DFT results

Crystal	Symmetry	Case	Functional	Remark	Calculated electronic band gap [eV]	experiment
LaScB2Te6	R-3	-	r2SCAN meta-GGA	-	1.09	-
SZO	Cm, #8	-	WC	-	3.54	-
CuAu-ordered Ga2PAs	P-4m2	-1% biaxial strain in the (100) plane	mBJ	-	1.92	unstrained Ga2PAs (alloy, F-43m): band gap 2.0 eV (300 K)
antiperovskite Fe₃ZnC	-	biaxially strained by +1.6% in the (001) plane, cell otherwise fixed	DFT (PBE)	-	0.00	-
CdSb2TiS6	R3	-	HSE06 hybrid DFT	-	1.37	-
LiHf₅	P6̄2m, #189	-	DFT (PBEsol)	-	0.00	-
YTiO₃	Pm3̄m, #221	-	PBEsol+U	-	0.00	YTiO3 (Pnma): band gap 0.6 eV (single crystal, 4 K, absorption onset)
ordered Mg₀.₅Zn₀.₅Se	R3m, #160	pressure: 4.5 GPa	DFT (PBEsol)	-	1.82	-
Cd₂HgF₆	Immm, #71	-	HSE06@PBE	-	4.08	-
TiP₂S₆	Fdd2, #43	-	r2SCAN meta-GGA	-	1.70	-
diplatinum silicide	Pnma, #62	-	r2SCAN meta-GGA	-	0.00	-
In₃Ga₂P₃As₂	R3m, #160	-	BLYP	doubtful: the gap is so narrow that the bands may be crossed or inverted	0.03	-
PtCu₃Al₄	P4/mmm, #123	-	LAK	-	0.00	-
ordered In₀.₅Al₀.₅P	P3m1, #156	+0.5% isotropic strain within the (0001) plane	PBE+D3	-	1.33	In0.5Al0.5P (zincblende random alloy, F-43m): smallest direct gap 2.6 eV (film, low-temperature optical absorption)
ordered AlP₀.₅As₀.₅	R3m, #160	pressure: 4 GPa	GW (G0W0@PBE)	-	2.01	-
ordered Ga₀.₅Al₀.₅N	P3m1, #156	-2.4% isotropic strain within the (0001) plane	HSE06@PBE	-	3.95	-
chalcopyrite magnesium silicon arsenide	-	-	HSE06@PBE	-	1.84	band gap 1.83 eV
GaAl2SbAs2	I-4m2	at 4 GPa	HSE06@PBE	-	1.74	-
GaAl₂	P3̄m1, #164	applied [11̄00]–[0001] shear of +1.5%	DFT (PBEsol)	-	0.00	-
In2GaAlN4	Cm	+1.5% uniaxial strain along [100]	GW (G0W0@PBE)	-	1.19	-
KNbO3	Amm2	+2% biaxial strain in the (100) plane, other dimensions held	HSE06@PBE	-	4.05	-
ordered W₀.₅Mo₀.₅O₃	Imma, #74	+1% isotropic strain within the (100) plane	PBE0@PBE	-	2.37	-
Ga₄NPAs₂	Amm2, #38	Imm2 ordering, 50% unlike pairs	SCAN	-	0.00	-
niobium monohydride	I4/mmm, #139	+0.75% isotropic strain within the (001) plane	DFT-LDA	-	0.00	-
scandia	C2/m, #12	using the Ga₂O₃ cell parameters	mBJ	-	4.29	unstrained Sc2O3 (Ia-3): band gap 6.3 eV
Tl2VCS	P-6m2	spins ferromagnetic	DFT-LDA	-	0.00	-
K₂ZnC₂O₆	R3̄m, #166	-	DFT (PBEsol)	-	2.92	-
GeSi₅C₅Sn	Pm, #6	-1% isotropic strain within the (001) plane	DFT (PBEsol)	-	0.00	-
ordered In₀.₈Ga₀.₂Sb	R3m, #160	pressure: 6 GPa	DFT (PBE)	-	0.00	In0.8Ga0.2Sb (alloy, F-43m) at ambient pressure: band gap 0.23 eV (polycrystal, 300 K, electrical and optical)
Y₂InN₃	P3̄m1, #164	-	HSEsol	-	1.59	-
KTO	Pm3̄m, #221	-0.8% isotropic strain within the (001) plane	GW (G0W0@LDA)	-	3.62	unstrained KTaO3 (perovskite, Pm-3m): band gap 3.5 eV
Ba2SrSn3O9	P4/mmm	+3% biaxial strain in the (001) plane, other dimensions held	HSE06@PBE	-	2.01	-